Simulation summary

With DFT-PBEsol, we obtain for rhombohedral ZnSiO₃ (R32) (-3% uniaxial strain parallel to [0001]) an electron effective mass of 0.33 electron masses.

Calculations on trigonal InAl₂BN₄ (P3m1) with DFT-PBE yield a volume of 11 Å³ per atom.

With DFT-PBEsol, we obtain for monoclinic Ge₄Bi₃SbTe₁₀ (Pm) (remark: doubtful: the gap is so narrow that the bands may be crossed or inverted) a calculated band gap of 0.1 eV.

With DFT-PBE, we obtain for CuAu-ordered GaAlN₂ a volume of 11 Å³ per atom.

With DFT-PBE, we obtain for Si2N2O (Cmc21) (+1% uniaxial strain along [100]) a calculated smallest direct gap of 5.214 eV.

With PW91, we obtain for a sheet of GeSSe (-2.4% in-plane uniaxial strain perpendicular to the shortest lattice vector) (remark: doubtful) a work function of 5.5 eV.

With DFT-PBE, we obtain for Al2InGaO6 (P-3m1) (-0.8% biaxial strain in the (0001) plane) a volume of 10 Å³ per atom.

With rev-vdW-DF2, we obtain for trigonal MgGe₂SnO₅ (P3m1) (remark: doubtful) a density of states within about 0.2 eV of the Fermi level of 0.072 states/eV per atom.

Calculations on monoclinic W₂Re₂S₄TeSe₃ (Pm) (at a pressure of 1 GPa) with PBE+D3(BJ) yield a density of states within about 0.4 eV of the Fermi level of 0.389 states/eV per atom.

With DFT-PBEsol, we obtain for trigonal AgInB₂C₂ (P3̄m1) (at a pressure of 3 GPa) a calculated band gap of 0.0 eV.

Calculations on orthorhombic VTaSi₂ (Pmmm) (at a pressure of 20 GPa) with DFT-r2SCAN yield a density of states within about 0.2 eV of the Fermi level of 0.530 states/eV per atom.

With PET-OMat-S (machine-learned potential), we obtain for InBN2 (R3m) a formation energy of 0.1 eV per atom.

Calculations on monoclinic MgZn₇O₈ (Pm) (biaxial ε_∥ = +1.6%, (010) plane) with PET-OMat-S (machine-learned potential) yield a volume of 13 Å³ per atom.

Calculations on SrRuO3 (Imma) with vdW-DF-C09 yield a volume of 12 Å³ per atom. As measured, SrRuO3 (Pnma) has a volume of 12.08 Å³/atom (diffraction).

Calculations on rhombohedral Li₄NbNi₃O₈ (R3̄m) with PBE+U yield a volume of 9 Å³ per atom.

Calculations on rhombohedral InGa₃P₂Sb₂ (R3m) (lattice fixed to that of InGa₃As₂Sb₂) with DFT (LDA) yield a calculated band gap of 0.0 eV.

With DFT-PBE, we obtain for monoclinic Ba₃SrO₂Br₄ (Cm) a mean distance from the Br site to its first shell of neighbours of 3.624 Å.

Calculations on Sr2HfPbO6 (P4/m) with DFT-PBE yield an electron effective mass of 0.34 electron masses.

Calculations on monoclinic Ge₂SiN₄ (Cc) with DFT-PBEsol yield a volume of 11 Å³ per atom.

Calculations on monoclinic Si₆CSn₅ (Cm) with DFT-PBE yield a density of states within about 0.4 eV of the Fermi level of 0.386 states/eV per atom.

With rev-vdW-DF2, we obtain for monoclinic Ta₄Se₅S₃ (Cm) a calculated band gap of 0.0 eV.

Calculations on orthorhombic Pb₂FeNbO₆ (Pmm2) (FM spin arrangement) with DFT-PBEsol yield a largest spin moment on one atom of 3.293 μB. In experiments on PbFe0.5Nb0.5O3 (alloy, rhombohedral perovskite, R3), the ordered moment is 0.8 μB (polycrystal, for Fe, 77 K, neutron diffraction).

With RPBE, we obtain for Ga6AlP3As4 (R3m) (+2% biaxial strain in the (0001) plane, other dimensions held) a hole mass (harmonic mean over directions) of 0.175 m_e.

With DFT-PBEsol, we obtain for hexagonal CdSe (P6₃mc) (lattice fixed to that of CdS) (remark: doubtful) a static dielectric constant of 10. In experiments on unstrained CdSe (P63mc), the static permittivity is 9.7.

With PET-OMAD-S (machine-learned potential), we obtain for tetragonal BaSrBi₆ (P4/mmm) (-1% uniaxial strain parallel to [100]) an energy relative to the unstrained cell of 0.348 meV/atom and a uniaxial stress, positive in tension of -0.354 GPa.

Calculations on hemimorphite (H₂Zn₂SiO₅) with DFT-PBEsol yield a formation energy of -1.8 eV per atom. Experiment gives it a formation enthalpy of -3865 kJ/mol for Zn4Si2H4O10 (298.15 K, melt solution calorimetry).

With DFT (LDA), we obtain for KNO₃-IV (biaxial ε_∥ = +2%, (001) plane) a lattice constant a of 5.998 Å, a lattice constant b of 5.368 Å, a lattice constant c of 8.746 Å, a density of 2.385 g/cm³, a mean distance to the nearest neighbour of 1.541 Å and a shortest distance from O to its first shell of neighbours of 1.250 Å. In experiments on KNO3 (oP20, Pnma), a = 5.41 Å (on the paper's own axes). In experiments on unstrained KNO3 (α, orthorhombic, G0_2, Pnma), the density is 2.109 g/cm³.

With DFT-r2SCAN, we obtain for tetragonal HfTiN₂ (P4/mmm) (+0.8% uniaxial strain parallel to [110]) a volume of 11 Å³ per atom.

With rVV10, we obtain for W3MoS8 (P-6m2) (+1.2% shear strain between [0001] and [11-20]) an energy relative to the unstrained cell of 0.120 meV/atom and a shear stress of 0.169 GPa.

Calculations on rutile ZnF₂ (P4₂/mnm) with DFT-r2SCAN yield a lowest optical phonon at the zone centre (negative if imaginary) of 57.88 cm⁻¹, a mean electronic relative permittivity of 2.417, a long-wavelength refractive index (mean over directions) of 1.555 and a birefringence (extraordinary less ordinary index) of 0.032. Measurements on it find a refractive index of 1.497 (rutile, single crystal).

With DFT-r2SCAN, we obtain for orthorhombic TiTaAl₆ (Cmmm) (biaxial ε_∥ = +1.5%, (010) plane) a density of states within about 0.2 eV of the Fermi level of 0.297 states/eV per atom, an energy relative to the unstrained cell of 6.635 meV/atom and a mean in-plane stress, positive in tension of 4.412 GPa.

With DFT-PBEsol, we obtain for fcc Ca (Fm3̄m) a density of 1.639 g/cm³, a mean distance to the nearest neighbour of 3.858 Å, a lattice constant a of 5.456 Å and a shortest distance from Ca to another atom of 3.858 Å. Experimentally, it has a density of 1.54 g/cm³ (fcc, 293 K, macroscopic) and a = 5.57 Å.